Calculated properties

DFT (PBE) predicts that Pb2TiRuO6 [Pmm2] has a theoretical band gap of 0.00 eV.

PET-OMat-S (machine-learned potential) gives A-type Y2O3 [P-3m1] a lowest optical phonon at the zone centre (negative if imaginary) of 132.0 cm⁻¹.

PBEsol+D3(BJ) predicts that zinc-blende InP (-1% biaxial strain in the (001) plane) has an energy relative to the unstrained cell of 1.424 meV/atom and a mean in-plane stress, positive in tension of -0.923 GPa.

DFT (PBE) gives CoPt3Cu3 [Imm2] (+0.75% biaxial strain in the (001) plane) a density of states within about 0.2 eV of the Fermi level of 1.142 states/eV per atom, a spin polarisation near the Fermi level of -41.59 % and a largest spin moment on one atom of 1.800 μB.

LAK predicts that WMoGe2Si2 [Cmmm] (+2.25% shear strain between [100] and [010]) has a density of states within about 0.2 eV of the Fermi level of 0.082 states/eV per atom, an energy relative to the unstrained cell of 4.221 meV/atom and a shear stress of 4.156 GPa.

DFT (PBEsol) gives WLi8O6 [R-3, no. 148] a density of 4.372 g/cm³, a mean distance to the nearest neighbour of 1.913 Å, a lattice constant a of 5.370 Å, a lattice constant c of 15.30 Å and a mean distance from the W site to its 6 nearest neighbours of 2.061 Å.

DFT-LDA predicts that AlGa2ScO6 [Cm, no. 8] has a mean electron mass of 0.38 m_e.

DFT (PBE) gives a sheet of HfTe2 a density of states within about 0.2 eV of the Fermi level of 0.241 states/eV per atom and a mean in-plane Young's modulus of the sheet of 43.00 N/m.

PET-OMAD-S (machine-learned potential) gives Pt6RhIr [P-6m2, no. 187] a bulk modulus of 284 GPa.

DFT (PBEsol) predicts that ZnHgTe2 [P3m1, no. 156] (remark: without LO-TO splitting) has a top optical phonon of 172 cm-1.

DFT (PBEsol) gives bcc Fe a volume of 10.8 Å³/atom. Experimentally, it has a volume of 11.64 Å³/atom (10 K, diffraction).

DFT-LDA predicts that a two-dimensional (2D) nanosheet of MoWS3Se (+0.8% uniaxial strain in its plane, at right angles to a shortest lattice vector) has a mean electron mass of 0.39 m_e.